Computed values

Q: What does r2SCANh give for alpha-tin monoselenide (uniaxial strain ∥ [001]: +0.75%)?
A: The computed E_gap is 1.3 eV.
When unstrained SnSe (orthorhombic GeS type, Pnma) is measured, the band gap is 0.9 eV.

Task: estimate the PBEsol+DMFT result for K3RhClF5 in Cm.
Answer: computed E_gap 2.4 eV

Task: estimate the GW (G0W0@r2SCAN) result for triclinic Cu4SiGeS6 in P1.
Answer: computed E_gap 1.2 eV

Task: estimate the DFT-HSE06 result for monoclinic RbCdInI4Br2 in C2 (-0.75% isotropic strain within the (001) plane).
Answer: computed E_gap 3.0 eV

Q: What does DFT-PBEsol give for orthorhombic MgIrRuMnC in Pmmm (remark: not the ground state)?
A: The computed E_gap is 0.0 eV.

Q: What does HISS+SOC give for NaGaSTe in Ima2 (at 4.5 GPa)?
A: The computed E_gap is 2.2 eV.

Q: What does revTPSS give for monoclinic Ge5Si7C4 in Pm (pressure: 10 GPa)?
A: The computed E_gap is 0.0 eV.

Task: estimate the DD-RSH-CAM result for monoclinic C6H12 in P21/c (pressure: 2 GPa).
Answer: computed E_gap 10.6 eV

Task: estimate the DFT-HSE06 result for rhombohedral Pb2LaTaO6 in R-3.
Answer: computed E_gap 4.0 eV

Task: estimate the DFT-HSE06 result for tetragonal Ta4Ir5P5 in I-4.
Answer: computed E_gap 1.7 eV

Task: estimate the DFT-HSE06 result for trigonal BaMnOsO6 in P312 (-3% isotropic strain within the (0001) plane) (remark: doubtful).
Answer: computed E_gap 0.0 eV

Task: estimate the DD-r2SCANH result for Ba2MgS3 in P-3m1.
Answer: computed E_gap 3.4 eV

Q: What does DFT (LDA) give for hexagonal SrCd3Al2 in P6/mmm (lattice parameters set to SrAg3Al2 values)?
A: The computed E_gap is 0.0 eV.

Q: What does DFT-HSE06 give for monoclinic BaZrTiO5 in C2/c?
A: The computed E_gap is 5.2 eV.

Task: estimate the DFT-r2SCAN result for rhombohedral BaSrScNbO6 in R3.
Answer: computed E_gap 3.4 eV

Task: estimate the rMS-RPBEl result for triclinic C6H8Al2O4 in P-1 (uniaxial strain ∥ [001]: +1%).
Answer: computed E_gap 3.1 eV

Task: estimate the DFT-r2SCAN result for monoclinic CoN2 (cobalt pernitride) in P21/c (lattice parameters set to IrN2 values).
Answer: computed E_gap 0.0 eV

Q: What does DFT-HSE06 give for orthorhombic Ga2InP2As in Pmm2?
A: The computed E_gap is 1.6 eV.

Task: estimate the r2SCAN+rVV10 result for monoclinic CrAsS4 in C2/m (initial structure: C2/m, variant 1).
Answer: computed E_gap 0.6 eV

Q: What does DFT-HSE06 give for hexagonal YIr2Zn3 in P6/mmm?
A: The computed E_gap is 0.0 eV.

Task: estimate the HISS result for tetragonal Ti2O (dititanium oxide) in P42/mnm (lattice parameters set to Zr2O values).
Answer: computed E_gap 0.0 eV

Task: estimate the DFT-HSE06 result for tetragonal Zn2Pb2SnSe5 in I4/mmm (pressure: 4 GPa).
Answer: computed E_gap 0.0 eV

Q: What does DFT-PBEsol give for monoclinic MgRhSi2 in P21/m?
A: The computed E_gap is 0.0 eV.

Task: estimate the DFT-PBEsol result for tetragonal AgPtCuAl5 in P4mm (uniaxial strain ∥ [001]: +1.5%, transverse dimensions constant).
Answer: computed E_gap 0.0 eV

Q: What does r2SCAN+D3(BJ) give for cubic LaAlS3 in Pm-3m?
A: The computed E_gap is 0.3 eV.

Task: estimate the WC result for trigonal Na2SrSe2 in P-3m1.
Answer: computed E_gap 2.3 eV

Q: What does PBEsol+DMFT give for cubic CoCu7 in Fm-3m (remark: not the ground state)?
A: The computed E_gap is 0.0 eV.

Task: estimate the vdW-DF-cx result for rhombohedral Hf2Zr2C3O in R-3m (pressure: 15 GPa).
Answer: computed E_gap 0.0 eV

Q: What does DFT-HSE06 give for ilmenite-type magnesium metagermanate in R-3 (uniaxial strain ∥ [0001]: -1%)?
A: The computed E_gap is 6.0 eV.
In the lab, unstrained MgGeO3 (Pbca) shows an optical gap of 5.68 eV (polycrystal, 295 K, diffuse reflectance).

Task: estimate the DFT-PBEsol result for triclinic CdCuGe2P3As in P1.
Answer: computed E_gap 0.0 eV

Q: What does vdW-DF3-opt1 give for Sn6H14O5 in C2 (at 3 GPa)?
A: The computed E_gap is 1.3 eV.

Q: What does DFT (LDA) give for tetragonal MnAlSn in P4/nmm (up-up-down-down antiferromagnetic order)?
A: The computed E_gap is 0.0 eV.